First-principles data

According to PBE+D3(BJ), Mg2ZnCl6 (space group C2/m) has a unit cell dimension a of 15.59 Å, a lattice constant b of 3.594 Å, a lattice constant c of 7.151 Å, a volumetric mass density of 2.777 g/cm3, a mean distance to the closest neighbouring atom of 2.483 Å and a β angle of the conventional unit cell of 102.9 deg.
At the DFT (PBEsol) level, the (100) surface of NaCuSe (space group P4/nmm) (8.1 Å film) shows a surface energy γ of 0.4 J/m2.
According to DFT (PBEsol), Sc3AlIn2N6 (space group Cm) has a volumetric mass density of 5.841 g/cm3, a mean distance to the closest neighbouring atom of 2.159 Å, a unit cell dimension a of 13.84 Å, a lattice constant b of 3.171 Å, a lattice constant c of 6.328 Å and a β angle of the conventional unit cell of 103.2 deg.
At the PBEsol+D3(BJ) level, LiBiCl2Br2 (space group Cmmm) (remark: without LO-TO splitting) shows an ω_max(Γ) of 275 cm^-1.
At the rev-vdW-DF2 level, a nanosheet of ZrTaS2Se2 (space group Pm) (thickness of 3 layers) (remark: doubtful) shows a DOS near EF (about ±0.2 eV) of 0.405 states/eV per atom.
At the DFT (PBE) level, a P dopant on a S site (PS) in Mg2SSe (space group I-4m2) (substitution level 1/8) (remark: doubtful) shows a net spin magnetic moment per cell of 1.005 μB.
According to DFT (PBE), the (110) surface of MnCoPtNi (space group Pmm2) (4.3 Å film) has a DOS near EF (about ±0.2 eV) of 1.214 states/eV per atom, a spin polarisation of the electronic states near the Fermi level of -62.05 % and a largest local magnetic moment (spin contribution) of 3.737 μB.
At the DFT (PBE) level, the (10-10) face of Al6SbP2As3 (space group P31m) (18.1 Å thin film) shows an E_vac − E_CBM of 3.8 eV.
According to PBE+rVV10L, a neutral S vacancy (site 6 of 8) in NbWMo2S8 (space group P1) (24-atom cell, from the pure elements) (remark: doubtful: it includes the strain energy of another functional's geometry) has a defect formation energy of 2.8 eV.
At the rev-vdW-DF2 level, a sheet of r-BN (space group R3m) (4 layers) (remark: doubtful) shows an E_vac − E_CBM of 1.6 eV. Experiment gives BN (cubic, F-43m) an electron affinity of -0.3 eV.
At the DFT (PBE) level, NiCuIn2 (space group P4/mmm) shows a mean atomic volume of 17 Å³/atom.
At the PET-OMAD-S (machine-learned potential) level, a neutral Cu monovacancy (VCu) (site 2 of 3) in CdCu3S4 (space group P3m1) (32-atom supercell, elemental reference states) shows a defect formation energy of 1.8 eV.
According to DFT-LDA, a Pb dopant on an In site (PbIn) in InGaAl2Sb4 (space group P1) (substitution level 1/4) (remark: doubtful: it includes the strain energy of another functional's geometry) has a substitutional energy of 0.9 eV.
At the r²SCAN+rVV10 level, Ga substituting for Si (site 2 of 2) in α-Si3N4 (space group P31c) (1 in 12) shows a calculated width of the largest electronic gap close to EF of 4.703 eV and a calculated HOMO-LUMO energy gap ΔEHL of 0.000 eV. In the lab, undoped Si3N4 (P31c) shows an optical gap of 5.6 eV (powder, diffuse reflectance edge).
At the HSE06@PBE level, Lu3YO6 (space group Pm) shows a calculated bandgap energy of 6.0 eV.
At the DFT (PBE) level, the (10-11) surface of SnGe2 (space group P-3m1) (7.0 Å film, hydrogen-capped) shows a work function Φ of 4.3 eV.
According to DFT-LDA, HfZrO4 (space group Pc) has a unit cell dimension a of 5.069 Å, a lattice constant b of 5.163 Å and a lattice constant c of 5.224 Å.
According to SevenNet-0 (machine-learned potential), neutral H at an interstitial site (H_{i}) in Na3As (space group P6_3/mmc) (supercell size: 24 atoms, chemical potential limit: Na-rich) has a defect formation energy of 0.1 eV.
At the vdW-DF-C09 level, a neutral Se monovacancy (VSe) in MoSeTe (space group P-3m1) (24-atom supercell, +1.2% in-plane biaxial strain, (0001)-oriented in the ordered crystal's frame) (remark: doubtful) shows a net spin magnetic moment per cell of 0.112 μB and a largest local magnetic moment (spin contribution) of 0.040 μB.
According to DFT (PBEsol), a Pt dopant on a Rh site (PtRh) (4-fold site) in MgRh6As4 (space group P-6m2) (substitution level 1/18) has a unit cell dimension a of 7.278 Å, a lattice constant c of 3.604 Å, a ⟨d⟩ from the doped site to its 4 NNs of 2.538 Å and a volume change per atom of 0.525 %.
At the DFT (PBE) level, Ta7Nb (space group Im-3m) shows a DOS near EF (about ±0.4 eV) of 1.327 states/eV per atom.
According to HSE06 hybrid DFT, the (110) surface of Cu4OSe (space group P-43m) (6.6 Å film) has an ionisation energy of 5.8 eV.
According to HSE06@PBE, a nanosheet of CaFCl (space group P3m1) (thickness 1 layer) has a calculated bandgap energy of 5.2 eV.
At the DFT (PBE) level, Sr2ZrTiO6 (space group Pmm2) shows a mean atomic volume of 14 Å³/atom.
According to DFT-LDA, the (001) surface of wolframite-type ScTaO4 (space group P2/c) (5.1 Å film) has a calculated minimum direct band gap of 2.801 eV.
At the r2SCAN meta-GGA level, the (100) face of Ga5As2Sb3 (space group Imm2) (4.2 Å thin film) shows a surface energy γ of 0.5 J/m2.
At the MACE-MPA-0 (machine-learned potential) level, the (110) face of NbP (space group I4_1md) (5.8 Å thin film) shows a surface energy γ of 1.9 J/m2.
At the DFT (PBEsol) level, the (010) face of Cd3SeTe2 (space group Imm2) (20.2 Å thin film) shows an E_vac − E_CBM of 4.4 eV.
At the DFT (PBEsol) level, P substituting for Ge (next to 1 Ge and 3 Sn) in SnGe3 (space group R3m) (1 in 21) (remark: doubtful) shows a DOS near EF (about ±0.4 eV) of 0.142 states/eV per atom.
At the HSE06 hybrid DFT level, the (11-20) face of Al2CTe (space group R3m) (3.6 Å thin film) shows an E_vac − E_CBM of 3.3 eV.
At the r²SCAN+SOC level, the (110) face of Hf2TiC3 (space group I4/mmm) (11.3 Å thin film) shows a work function Φ of 4.2 eV.
At the DFT (PBEsol) level, the (110) face of ZrSnS4 (space group Imma) (5.1 Å thin film) shows an ionisation energy of 5.8 eV.